Within r²SCANh, hafnium germanate in I4₁/a, no. 88 is found to have an atomic volume of 10.3 Å³/atom. Measurements on it find a volume of 10.34 Å³/atom (diffraction).
Within revTPSS, B1 potassium iodide is found to have a longitudinal sound velocity of 2.43 km/s, a shear wave velocity of 1.37 km/s and a Debye temperature of 123 K. Measurements on it find a longitudinal speed of sound of 2.57 km/s (298 K), a transverse speed of sound of 1.382 km/s (rock salt, single crystal, 295 K, Hill average of single-crystal constants, ultrasonic pulse) and a Debye temperature of 131 K (NaCl structure, 298 K, from elastic constants).
Within PBE0, rhombohedral diantimony tritelluride (geometry from r2SCAN plus rVV10 nonlocal correlation) is found to have a calculated band gap of 0.91 eV. Measurements on it find a band gap of 0.3 eV (rhombohedral).
AlVTe₂O₈ in P2₁/c, no. 14 was studied in MS2, where its atomic volume equals 13.0 Å³/atom. In experiments on it, the volume is 13.05 Å³/atom (298 K, diffraction).
Within HSE06 with spin-orbit coupling, pyrope garnet Mg₃Al₂Si₃O₁₂ (single point on the r2SCAN geometry) is found to have a calculated band gap of 7.06 eV. As measured, it has a band gap of 8.7 eV (pyrope, 300 K, normal-incidence specular reflectance).
Within DFT-HSE06, tetragonal WSi2 in I4/mmm is found to have an a-axis lattice constant of 3.206 Å and a lattice parameter c of 7.799 Å. In experiments on WSi2 (I4/mmm), a = 3.212, c = 7.835 Å (MoSi2 type).
Within vdW-DF3-opt2, half-Heusler niobium iron antimonide is found to have a magnetization M of 0.00 μB/atom.
CuCrO2 in R-3m was studied in DFT-PBEsol (remark: the highest of several in any direction), where its zone-centre longitudinal optic mode frequency equals 728 cm-1.
Co₂TiSi in Fm3̄m, no. 225 was studied in PBE0, where its local spin moment on Co equals 1.42 μB and its local spin moment on Ti equals 0.39 μB.
portlandite (calcium dihydroxide) was studied in DFT-PBE (remark: without LO-TO splitting), where its highest Γ-point phonon frequency equals 3703 cm-1. In the lab, it shows a highest zone-centre phonon of 3645 cm⁻¹ (brucite type, powder, infrared spectroscopy).
lead(II) metasilicate in P2/c, no. 13 was studied in revTPSS, where its atomic volume equals 15.0 Å³/atom. Measurements on it find a volume of 14.93 Å³/atom (diffraction).
Within r²SCAN+D3, AuBe5-type ZrNi₅ is found to have an atomic volume of 12.1 Å³/atom.
Within revPBE+D3, cadmium monoxide in Fm3̄m, no. 225 is found to have a longitudinal sound velocity of 4.93 km/s, a shear wave velocity of 2.44 km/s and a Debye temperature of 345 K. In the lab, CdO (Fm-3m) shows a Debye temperature of 255 K (NaCl structure, diffraction, divalent-ion scattering factors, X-ray Debye-Waller factors).
Within DFT-HSE06, cubic perovskite KMnF3 in Pm-3m (remark: in its own antiferromagnetic order) is found to have a magnetization M of 0.00 μB/atom.
monoclinic neodymium(III) phosphate was studied in B3LYP, where its elastic stiffness coefficient c33 equals 170 GPa, its elastic stiffness coefficient c44 equals 55.6 GPa and its elastic stiffness coefficient c66 equals 52.2 GPa.
Within vdW-DF-cx, Th3P4-type La₃Te₄ is found to have a longitudinal sound velocity of 3.71 km/s, a shear wave velocity of 2.02 km/s and a Debye temperature of 213 K. Experimentally, La3Te4 (I-43d) has a Debye temperature of 205 K (calorimetric, low-temperature heat capacity).
Within r²SCAN+D4, beta-dibarium titanate is found to have an enthalpy of formation of -3.33 eV/atom. In experiments on Ba2TiO4 (P21/c), the formation enthalpy is -2243 kJ/mol.
zinc-blende ZnSe in F-43m was studied in MS2, where its aggregate shear modulus equals 29.4 GPa, its effective isotropic Young modulus Y equals 76.8 GPa, its effective isotropic Poisson ratio equals 0.306, its elastic stiffness coefficient c11 equals 90.7 GPa, its elastic stiffness coefficient c12 equals 53.9 GPa and its elastic stiffness coefficient c13 equals 53.9 GPa. Experimentally, ZnSe (F-43m) has a shear modulus of 29.1 GPa, a Young's modulus of 68.9 GPa, a Poisson's ratio of 0.29, a C11 of 90 GPa (cubic) and a C12 of 48.8 GPa (298 K).
bismuth zinc oxyborate in Pba2, no. 32 was studied in MS2, where its calculated smallest direct gap equals 2.75 eV.
δ-molybdenum mononitride in P6₃mc, no. 186 was studied in DFT (LDA), where its magnetization M equals 0.00 μB/atom.
Mg2Cu in Fddd was studied in vdW-DF-cx, where its a-axis lattice constant equals 5.247 Å, its lattice parameter b equals 8.975 Å and its lattice parameter c equals 18.239 Å. Measurements on it find a = 5.29, c = 18.33 Å (on the paper's own axes).
Within DD-RSH-CAM with spin-orbit coupling, BaCuSeF in P4/nmm, no. 129 (single point on the r2SCAN geometry) is found to have a calculated band gap of 3.32 eV. Experiment gives BaCuSeF (P4/nmm) a band gap of 3.0 eV (298 K, bulk sample, undoped).
mercury thioindate thiospinel (single point on the r2SCAN geometry) was studied in an optimally tuned hybrid with spin-orbit coupling, where its calculated smallest direct gap equals 1.77 eV. Measurements on it find a smallest direct gap of 1.75 eV (optical reflection).
Within PBE+D3, A15 trimolybdenum silicide is found to have an aggregate shear modulus of 142 GPa, an effective isotropic Young modulus Y of 362 GPa, an effective isotropic Poisson ratio of 0.275, an elastic stiffness coefficient c11 of 509 GPa, an elastic stiffness coefficient c12 of 147 GPa and an elastic stiffness coefficient c13 of 147 GPa. Experimentally, it has a Young's modulus of 304.11 GPa and a C11 of 505 GPa (single crystal, nanoindentation).